Simulation summary

Formula & Space group & System & Method & Theoretical band gap E$_g$ [eV] & observed \\
\hline
ordered Hf$_{0.75}$Zr$_{0.25}$O$_2$ & P-1, #2 & - & r²SCAN+rVV10 & 5.00 & - \\
Sn$_2$HF & P-4m2, #115 & at 6 GPa & r²SCAN & 0.00 & - \\
2H-GaP & - & +0.8% uniaxial strain along [11-20] & GW (G₀W₀@LDA) & 2.01 & GaP (wurtzite, P63mc): band gap 2.13 eV (nanostructure, 4 K) \\
ordered Zr$_{0.5}$Hf$_{0.5}$O$_2$ & P-4m2, #115 & +1% biaxial strain in the (001) plane & SCAN & 4.60 & - \\
2H-AlP & - & - & HSE06 & 2.75 & AlP (zincblende, F-43m): band gap 2.43 eV (300 K, indirect) \\
Sn2Ge3Si3 & Cm & -0.5% uniaxial strain along [100] & PBE & 0.00 & - \\
HfTa & Cmmm, #65 & on the lattice of HfZr & PBE & 0.00 & - \\
Cd$_2$Si$_2$As$_3$I$_3$ & Cm, #8 & on the lattice of Cd2Si2As3Br3 & revPBE & 0.00 & - \\
In$_2$AlSbAs$_2$ & P3m1, #156 & +1.6% biaxial strain in the (0001) plane, other dimensions held & PBE0 & 0.00 & - \\
γ-Zn$_3$P$_2$O$_8$ & - & +2% uniaxial strain along [010], other dimensions held & HSE06@PBE & 5.62 & - \\
CdZnSnO$_4$ & Imma, #74 & - & HSE06@PBE & 2.06 & - \\
GeF$_2$ & Pnma, #62 & +1.5% biaxial strain in the (001) plane & PBE+D3(BJ) & 4.10 & - \\